compound & space group & functional & result & lab value \\
\hline
TlCaPuBr6 & P-31c & r2SCAN+rVV10 & site-projected magnetic moment of Pu 4.80 Bohr magnetons & - \\
ScWO$_{4}$ & Cmmm & r2SCAN+U & average on-site plus induced spin moment μ$_{s}$ per W 1 Bohr magnetons & - \\
NiAlTe & R3m & r2SCAN+rVV10 & n(Ni 3d) per atom summed over filled states 9.0; DOS-weighted average of E − E$_{F}$ over occupied Ni 3d states -2.59 eV; n(Al 3p) per atom summed over filled states 2.2; n(Te 5s) per atom summed over filled states 1.8; DOS-weighted average of E − E$_{F}$ over occupied Te 5s states -11.88 eV; n(Te 5p) per atom summed over filled states 4.2 & - \\
Ca$_{2}$La$_{3}$Sb$_{3}$ & P6$_{3}$/mcm & r2SCAN+rVV10 & size of the spin moment per lanthanum atom with spin-orbit interaction included 0.17 Bohr magnetons; spin contribution to the total magnetic moment with SOC 1.67 μB per formula unit & - \\
Na2MnNpSe4 & P2/m & DFT-r2SCAN & minimum Mn–Se interatomic distance 2.77 Å; minimum Np–Se interatomic distance 2.79 Å; minimum Na–Se interatomic distance 2.98 Å & - \\
La8As3PS4 & R-3m & r2SCAN+rVV10 & interband part of Im ε(ω) at a photon energy of 0.5 eV 3.9; interband part of Im ε(ω) at a photon energy of 0.75 eV 1.2; interband part of Im ε(ω) at a photon energy of 1 eV 0.53; interband part of Im ε(ω) at a photon energy of 1.25 eV 0.32; interband part of Im ε(ω) at a photon energy of 1.5 eV 0.28; interband part of Im ε(ω) at a photon energy of 2 eV 1.1 & - \\
Sr$_{2}$Mg$_{5}$Zn$_{4}$ & C2/m & DFT-r2SCAN & plasma frequency ω$_{p}$ 4.27 eV; rms electron group velocity at E$_{F}$ 5.68 ×10⁵ m/s; ρ$_{0λ}$ product 16.5 ×10⁻¹⁶ Ω m²; plasma frequency along the direction where it is lowest 3.92 eV; plasma frequency along the direction where it is highest 4.87 eV; resistivity × MFP along the best axis 12.9 ×10⁻¹⁶ Ω m² & - \\
CaLaON & Pmma & r2SCAN with spin–orbit coupling & spin splitting ΔE$_{VB}$ 0.00 meV; spin-splitting coefficient α$_{VB}$ 0.00 eV Å; conduction-band spin splitting 0.00 meV; SOC-induced spin-splitting parameter α (conduction band) 0.00 eV Å & - \\
YBO$_{3}$ & Cmcm & DFT-r2SCAN & ∂E$_{g}$/∂p 23.0 meV/GPa; calculated dE_g/d ln V -3.98 eV; calculated V(∂E$_{g}$^dir/∂V) -4.22 eV; B 173 GPa & YBO3 (monoclinic pseudo-vaterite, C2/c): bulk modulus 164 GPa (high-pressure powder XRD) \\
CuAu$_{2}$F$_{8}$ & P-1 & r2SCAN+rVV10 & saturation magnetic polarisation J$_{s}$ 0.080 T & - \\
Pr$_{5}$Ge$_{3}$C & P6$_{3}$/mcm & DFT-r2SCAN & interband part of Im ε(ω) at a photon energy of 0.5 eV 31; interband part of Im ε(ω) at a photon energy of 0.75 eV 26; interband part of Im ε(ω) at a photon energy of 1 eV 25; interband part of Im ε(ω) at a photon energy of 1.25 eV 19; interband part of Im ε(ω) at a photon energy of 1.5 eV 16; interband part of Im ε(ω) at a photon energy of 2 eV 15 & - \\
Ba3AlP3 & Cmce & r2SCAN+rVV10 & C$_{11}$ 82.7 GPa; C$_{12}$ 28.8 GPa; C$_{13}$ 20.0 GPa; C$_{22}$ 76.1 GPa; C$_{23}$ 30.1 GPa; C$_{33}$ 88.7 GPa & - \\